DFT results

PdBaP<sub>2</sub> (Cmcm, #63)
functional: PBEsol
formation energy per atom: -0.61 eV atom⁻¹

Zr2FeCo3 (P63/mmc)
functional: PBE
cell volume per atom: 14.0 Å³ per atom

alabandite (MnS)
functional: r2SCAN, quasi-harmonic to first order
mean linear thermal expansion coefficient at 300 K from r2SCAN: 14.6 ppm/°C
average linear thermal expansion coefficient from 300 to 1000 K calculated with r2SCAN: 15.3 ppm/°C
average Grüneisen parameter at 300 K (r2SCAN): 1.61

CrSrTeO<sub>6</sub> (C2/c, #15)
functional: r2SCAN+U+rVV10
largest site-resolved magnetic moment: 1.68 Bohr magnetons
saturation magnetic polarisation J<sub>s</sub>: 0.00 T
energy advantage of parallel spin alignment over the best alternative arrangement: -2 meV per magnetic atom

Co<sub>2</sub>N (Fd-3m, #227)
functional: r2SCAN
cell volume per atom: 9.2 Å³ per atom
lab value: Co2N (Pnnm): volume = 9.52 Å³/atom (diffraction)

CrCaF<sub>4</sub> (P-1, #2)
functional: r2SCAN+U
formation energy per atom: -3.43 eV atom⁻¹

HoScO2Cl2 (P21/m)
functional: r2SCAN+rVV10
remark: 4f levels left out
theoretical VBM–CBM gap: 4.77 eV

Co<sub>15</sub>La<sub>2</sub>Li<sub>2</sub> (R-3m, #166)
functional: PBE
formation energy per atom: -0.01 eV atom⁻¹

K<sub>2</sub>AgC<sub>2</sub>N<sub>2</sub> (I4/mmm, #139)
functional: r2SCAN
formation energy per atom: -0.14 eV atom⁻¹

perovskite SnSrO<sub>3</sub> (Pnma, #62), gap: G0W0, wavelength: 589, thickness: 500
functional: r2SCAN+rVV10 with independent particles and G0W0's gap
polarization-dependent absorption edge shift: 0.08 eV
optical absorption coefficient α at 589 nm: 0.00 per μm
ε<sub>∞</sub> (IPA): 3.57
Abbe number: 42.3

SnHgRb<sub>2</sub> (Cmcm, #63)
functional: r2SCAN
formation energy per atom: -0.32 eV atom⁻¹

UCaBa<sub>2</sub>O<sub>6</sub> (P2<sub>1</sub>/c, #14)
functional: r2SCAN
formation energy per atom: -3.39 eV atom⁻¹
lab value: UCaBa2O6 (perovskite type): formation enthalpy = -3295.8 kJ/mol (298.15 K, solution calorimetry)

Zr<sub>3</sub>LiTe<sub>6</sub> (R-3, #148)
functional: r2SCAN+rVV10
density: 6.04 g/cm³
decomposition energy (negative if stable): -2 meV per atom
E<sub>coh</sub> per atom: 4.56 eV atom⁻¹
Fermi-level density of states: 0.36 per eV per atom

In<sub>2</sub>BaPo<sub>4</sub> (Cccm, #66)
functional: r2SCAN
formation energy per atom: -0.79 eV atom⁻¹

Cd<sub>2</sub>Mg<sub>3</sub>Te<sub>5</sub> (C2, #5)
functional: r2SCANh
magnetic moment per atom: 0.00 Bohr magnetons per atom

Sc<sub>2</sub>Cs<sub>3</sub>Sb<sub>3</sub> (C2/m, #12)
functional: r2SCAN
formation energy per atom: -0.81 eV atom⁻¹

beta-ThCl<sub>4</sub>, start: HSE06
functional: GW (G₀W₀@HSE06)
theoretical VBM–CBM gap: 7.03 eV

Ca<sub>3</sub>Si<sub>8</sub>P<sub>8</sub>Cl<sub>6</sub> (P312, #149)
functional: r2SCAN+rVV10
magnetic moment per atom: 0.00 Bohr magnetons per atom

Rb2NaIrH6 (Fm-3m)
functional: r2SCAN+rVV10
cell volume per atom: 14.0 Å³ per atom

Ga<sub>11</sub>Fe<sub>2</sub>Lu<sub>2</sub> (I4/mmm, #139)
functional: r2SCAN
formation energy per atom: -0.24 eV atom⁻¹

BeTm<sub>4</sub>S<sub>7</sub> (P6<sub>3</sub>, #173)
functional: HSE06
density: 5.51 g/cm³
decomposition energy (negative if stable): 79 meV per atom

Be<sub>4</sub>NaRb<sub>3</sub>As<sub>4</sub> (Cm, #8)
functional: r2SCAN+rVV10
formation energy per atom: -0.51 eV atom⁻¹

BiPb<sub>3</sub>O<sub>4</sub>F (P4mm, #99)
functional: rev-vdW-DF2
magnetic moment per atom: 0.00 Bohr magnetons per atom

orthorhombic Sn4ZnCs2 (Pmmn)
functional: PBE
magnetic moment per atom: 0.00 Bohr magnetons per atom

PdInSn (R-3m), no spin
functional: r2SCAN
density: 8.48 g/cm³
E<sub>coh</sub> per atom: 3.68 eV atom⁻¹
Fermi-level density of states: 0.352 per eV per atom

Sn<sub>2</sub>Hg<sub>3</sub>Cs<sub>2</sub> (P-43m, #215)
functional: PBE
formation energy per atom: -0.15 eV atom⁻¹

Pd3S4Cl2 (C2/m)
functional: r2SCAN+rVV10
decomposition energy (negative if stable): 22 meV per atom

Sn<sub>3</sub>RhCo<sub>2</sub> (Cmmm, #65)
functional: r2SCAN
shear modulus: 77 GPa
tensile modulus: 197 GPa

Ru<sub>4</sub>Mn<sub>3</sub>CeO<sub>12</sub> (Im-3, #204)
functional: r2SCAN+U
largest site-resolved magnetic moment: 3.65 Bohr magnetons
saturation magnetic polarisation J<sub>s</sub>: 0.49 T
absolute spin polarisation at the Fermi level: 100 %
energy advantage of parallel spin alignment over the best alternative arrangement: 8 meV per magnetic atom

Cs3Cd2F7 (P4/mmm)
functional: HSE06
theoretical VBM–CBM gap: 5.72 eV

Li<sub>6</sub>NBr<sub>3</sub> (Fm-3m, #225)
functional: HSE06
cell volume per atom: 17.9 Å³ per atom
lab value: volume = 17.59 Å³/atom (diffraction)

Mn<sub>3</sub>BeO<sub>4</sub> (P-43m, #215)
functional: r2SCAN
magnetic moment per atom: 0.00 Bohr magnetons per atom